We ran LDA on monoclinic CrPdOSe (space group Cm) (+1.12% shear strain between [010] and [100]) and found that its calculated band gap is 0.0 eV. Experiment gives Si0.5Ge0.5 (alloy, amorphous) an optical gap of 1.43 eV (film, hydrogenated a-Si,Ge:H, about 50 at.% Ge, magnetron sputtered, Tauc plot). When trigonal ordered Si0.5Ge0.5 (space group P-3m1) is calculated with MS2, the calculated band gap is 0.6 eV. Experiment gives GeSb4Te7 (amorphous) an optical gap of 0.5 eV (film, optical transmission). We ran HSE06@PBE on hexagonal GST147 (+2.4% biaxial strain in the (0001) plane) (remark: doubtful: the step to a band edge, which was taken from another method's bands, may not hold here) and found that its calculated band gap is 0.2 eV. Measurements on unstrained LaAlO3 (perovskite) find a band gap of 5.6 eV (d-state bandgap). When cubic lanthanum aluminium oxide (space group Pm-3m) (+1.5% uniaxial strain along [110]) is calculated with PBE+D3(BJ), the calculated band gap is 3.1 eV. When tetragonal TaSbS5 (space group I4mm) is calculated with optB86b-vdW, the calculated band gap is 0.0 eV. When Ga4Al3As7 (space group Cm) (Cm order with 48% unlike pairs) is calculated with HSE06@PBE, the calculated band gap is 1.8 eV. Measurements on unstrained BiCu3S3 (P212121) find a band gap of 1.2 eV (indirect, approximate, optical absorption). When rhombohedral BiCu3S3 (space group R-3) (+1.6% biaxial strain in the (0001) plane) is calculated with r2SCAN, the calculated band gap is 0.8 eV. We ran PBEsol on rhombohedral InSbNi2O6 (space group R3) (-1% biaxial strain in the (0001) plane) and found that its calculated band gap is 0.1 eV. When monoclinic In2AlAs3 (space group Pm) is calculated with PBEsol, the calculated band gap is 0.2 eV. Experiment gives BaSe (Fm-3m) a band gap of 3.6 eV. When rock-salt barium monoselenide (space group Fm-3m) is calculated with GW (G0W0@LDA), the calculated band gap is 3.0 eV. When Cr3C2N (space group P-62m) (+1.6% biaxial strain in the (0001) plane, other dimensions held) is calculated with LDA (VWN) (remark: doubtful), the calculated band gap is 0.0 eV. We ran r2SCAN on In2GaAlN4 (space group P3m1) and found that its calculated band gap is 0.7 eV. Experiment gives Mg0.5Zn0.5O (alloy, P63mc) a band gap of 4.5 eV (film). When tetragonal ordered Mg0.5Zn0.5O (space group P-4m2) is calculated with HSE06@PBE, the calculated band gap is 3.7 eV. Measurements on GeS (Pnma) find a band gap of 1.59 eV (single crystal, room-temperature absorption). We ran r2SCAN on α-germanium(II) sulfide and found that its calculated band gap is 1.2 eV. We ran HSE06@PBE on WMoO6 (space group P4cc) and found that its calculated band gap is 2.5 eV. When trigonal ordered Zn0.875Hg0.125S (space group P3m1) is calculated with GLLB-SC, the calculated band gap is 2.8 eV. When rhombohedral ordered In0.5Ga0.5Se (space group R3m) is calculated with r²SCAN+rVV10, the calculated band gap is 0.8 eV. When AgLiTa2O6 (space group Cmmm) is calculated with GW (G0W0@PBE), the calculated band gap is 3.0 eV. In experiments on CuBr (cubic, F-43m) at ambient pressure, the band gap is 2.94 eV (300 K, direct). We ran HSE06 on CuBr (space group Pa-3) (at 2 GPa) and found that its calculated band gap is 1.8 eV. We ran r2SCAN on hexagonal Ti3B2Si (space group P63/mmc) (-0.8% biaxial strain in the (0001) plane) and found that its calculated band gap is 0.0 eV. We ran BLYP on Ga5As4Sb (space group I-4m2) and found that its calculated band gap is 0.0 eV. When WO2Cl (space group P4/mmm) is calculated with AM05, the calculated band gap is 0.0 eV. When a free-standing 2D crystal of ordered W0.5Mo0.5Se2 (-0.8% biaxial strain in its plane) is calculated with r2SCAN, the calculated band gap is 1.6 eV. We ran GW (G0W0@PBE) on PbTiO3 (space group Amm2) and found that its calculated band gap is 3.4 eV. We ran HSE06@PBE on Li4SrSe2Br2 (space group P4/mmm) (-0.75% uniaxial strain along [110]) and found that its calculated band gap is 3.7 eV. Experimentally, WSi2 (hexagonal, P6222) has a band gap of 0.4 eV (film, resistivity vs temperature). We ran HSE06 on C40 tungsten silicide and found that its calculated band gap is 0.5 eV. We ran GW (G0W0@PBE) on monoclinic HfSi2O6 (space group C2) and found that its calculated band gap is 7.3 eV. In experiments on unstrained ZrO2 (tetragonal, P42/nmc), the band gap is 5.8 eV. We ran GW (G0W0@PBE) on ZrO2 (space group P42/nmc) (-1.5% uniaxial strain along [001]) and found that its calculated band gap is 5.4 eV. When cubic ordered Al0.25In0.75Bi (space group P-43m) is calculated with PBEsol, the calculated band gap is 0.0 eV. As measured, unstrained AlF3 (R-3c) has a band gap of 11.0 eV (approximate value). When AlF3 (space group Pm-3m) (-1% biaxial strain in the (001) plane) is calculated with PBEsol, the calculated band gap is 7.8 eV. We ran HSE06 on tetragonal Pb2HfSnO6 (space group P4/mmm) (at 10 GPa) and found that its calculated band gap is 3.6 eV. When Sc2InN3 (space group P-3m1) (+2% biaxial strain in the (0001) plane) is calculated with HSEsol, the calculated band gap is 2.2 eV.